Al5As2Sb3 (space group Cm), (010) surface, 8.4 Å film by r2SCAN meta-GGA => computed band gap 1.17 eV
CaLa2Ni4Ga2(001) (space group C2/m), slab thickness = 8.0 Å by HSE06 hybrid DFT => computed band gap 0.00 eV
La2SnI2 (space group P-3m1) by HSE06+D3 => computed band gap 0.47 eV
PbO2(100) (space group I4/m), slab thickness = 11.2 Å by HSE06 hybrid DFT => computed band gap 0.89 eV; vs measured: bulk PbO2 (β, P42/mnm): optical gap 1.7 eV
Sr3Au4Al2(010) (space group C2/m), slab thickness = 6.9 Å by r2SCAN meta-GGA => computed band gap 0.00 eV
Ti3SiC (space group Pnma) by HSE06 hybrid DFT => computed band gap 0.00 eV
Mn(110) (space group Pm-3n), slab thickness = 8.5 Å by PBEsol+DMFT => computed band gap 0.00 eV; vs measured: bulk Mn (P4132): band gap 0 eV (a metal, no gap)
NiSiP2(11-20) (space group P3m1), slab thickness = 6.9 Å by HSE06 hybrid DFT => computed band gap 0.00 eV
IrNi3B2(100) (space group C2/m), slab thickness = 11.3 Å by DFT (PBEsol) => computed band gap 0.00 eV
Sr2AuN(110) (space group P21/m), slab thickness = 8.9 Å by HISS => computed band gap 0.49 eV
InAl3PSb3 (space group Pm) by SCAN+rVV10 => computed band gap 0.35 eV
PbGeI4 (space group C2/m), two-dimensional (2D) nanosheet, 4-layer slab by HISS+SOC => computed band gap 2.51 eV
Eu2CN2Cl2(100) (space group C2/m), slab thickness = 14.2 Å by r2SCAN meta-GGA => computed band gap 0.37 eV
VCoGe(100) (space group Pnma), slab thickness = 14.9 Å by HSE06 hybrid DFT => computed band gap 0.00 eV
cubic BaF2(110), slab thickness = 6.5 Å by HISS+SOC => computed band gap 7.88 eV; vs measured: bulk BaF2 (Fm-3m): band gap 10.6 eV (probably a direct gap, at 298 K, by two-photon absorption)
TaRhAl2 (space group P4/mmm) by HSEsol => computed band gap 0.00 eV
Ir4Rh5Ni (space group P4/mmm), (110) surface, 7.6 Å film by DFT (PBEsol) => computed band gap 0.00 eV
PdZrAs2 (space group P4/nmm) by MS-PBEl => computed band gap 0.00 eV
Pb2SnSTeSe (space group Cm) by HSE06 hybrid DFT => computed band gap 0.74 eV
Li2CaAg2P2 (space group R-3m) by DFT (PBEsol) => computed band gap 0.00 eV
AcCN2F(010) (space group P21/m), slab thickness = 8.2 Å by HISS => computed band gap 4.81 eV
Pt5Ag6, (100) film, about 9 Å thick ({211} on the underlying cubic axes) by HSE06 hybrid DFT => computed band gap 0.00 eV
BaNiCu2(11-20) (space group R3m), slab thickness = 4.2 Å by MS0 => computed band gap 0.00 eV
Pu2Pd2In (space group P4/mbm) by HSE06 hybrid DFT (remark: not the ground state) => computed band gap 0.00 eV
Sc3AuAl2 (space group P4/mmm), (110) surface, 9.6 Å film by DFT (PBEsol) => computed band gap 0.00 eV
Ca2Ni (space group P-1) by HSE06 hybrid DFT => computed band gap 0.00 eV
TiTaW2(110) (space group F-43m), slab thickness = 4.5 Å by DFT (PBEsol) => computed band gap 0.00 eV
Sr3In2P4(001) (space group Pnnm), slab thickness = 6.4 Å by DFT (PBEsol) (remark: doubtful: the gap is so narrow that the bands may be crossed or inverted) => computed band gap 0.05 eV
LiLuTe2(11-20) (space group R-3m), slab thickness = 18.9 Å by HSE06 hybrid DFT => computed band gap 1.78 eV
Fe2PtNi(100) (space group I4/mmm), slab thickness = 7.3 Å by DFT (PBEsol) => computed band gap 0.00 eV
CaRuGa2 (space group R-3m), (11-20) surface, 8.4 Å film by DFT (PBEsol) => computed band gap 0.00 eV
BaSrSi (space group Pnma) by GW (G₀W₀@r2SCAN) => computed band gap 0.37 eV